Computed values

When inyoite (CaB3O3(OH)5·4H2O) is calculated with r2SCAN, the mean atomic volume is 8.2 A^3/atom. Experiment gives KSbSe2 (P-1) a volume of 30.48 Å³/atom (diffraction). When triclinic KSbSe2 (P-1) is calculated with PBE, the mean atomic volume is 34.5 A^3/atom. When CaMoO4 (I41/a) is measured, the volume is 12.99 Å³/atom (298 K, diffraction). We ran HSE06 on powellite (CaMoO4) and found that its mean atomic volume is 13.1 A^3/atom. Experiment gives Ca4Al6WO16 (I-43m) a volume of 14.85 Å³/atom (diffraction). When sodalite-type Ca4Al6WO16 (I-43m) is calculated with PBE0, the mean atomic volume is 15.2 A^3/atom. Measurements on Ta4AlC3 (P63/mmc) find a volume of 12.64 Å³/atom (293 K, diffraction). When Ta4AlC3 MAX phase is calculated with PBE+D3, the mean atomic volume is 12.6 A^3/atom. Experiment gives Sn4As3 (R-3m) a volume of 24.76 Å³/atom (diffraction). We ran optB86b-vdW on rhombohedral Sn4As3 (R-3m) and found that its mean atomic volume is 25.4 A^3/atom. In experiments on SrGe2 (P-3m1), the volume is 25.11 Å³/atom (diffraction). We ran OFR2 on trigonal SrGe2 and found that its mean atomic volume is 24.7 A^3/atom. Measurements on NiP2 (C2/c) find a volume of 14.50 Å³/atom (diffraction). We ran r2SCAN on monoclinic NiP2 (C2/c) and found that its mean atomic volume is 14.7 A^3/atom. Experimentally, TlBr (Pm-3m) has a volume of 31.52 Å³/atom (diffraction). We ran BLYP on CsCl-type TlBr and found that its mean atomic volume is 36.8 A^3/atom. Experiment gives EuIr2Si2 (I4/mmm) a volume of 16.78 Å³/atom (diffraction). When EuIr2Si2 (I4/mmm) is calculated with RPBE, the mean atomic volume is 17.6 A^3/atom. As measured, LaGaO3 (Pnma) has a volume of 11.78 Å³/atom (diffraction). We ran PBE on orthorhombic perovskite LaGaO3 and found that its mean atomic volume is 12.2 A^3/atom. We ran rev-vdW-DF2 on LiSrAl3N4 (P-1) and found that its mean atomic volume is 11.6 A^3/atom. Experiment gives Co2Si (Pnma) a volume of 10.89 Å³/atom (diffraction). We ran PET-OMat (a learned potential that was trained on PBE), at its own relaxed structure and not DFT's on Co2Si (Pnma) and found that its mean atomic volume is 10.7 A^3/atom. In the lab, YRh (Pm-3m) shows a volume of 19.77 Å³/atom (diffraction). When B2 YRh (Pm-3m) is calculated with BLYP, the mean atomic volume is 21.1 A^3/atom. Experimentally, Ca3Cr2Si3O12 (Ia-3d) has a volume of 10.79 Å³/atom (diffraction). We ran vdW-DF2 on uvarovite (Ca3Cr2Si3O12) and found that its mean atomic volume is 11.5 A^3/atom. Measurements on Cu2ZnSnSe4 (I-42m) find a volume of 22.93 Å³/atom (diffraction). When stannite-type Cu2ZnSnSe4 is calculated with r2SCAN, the mean atomic volume is 23.1 A^3/atom.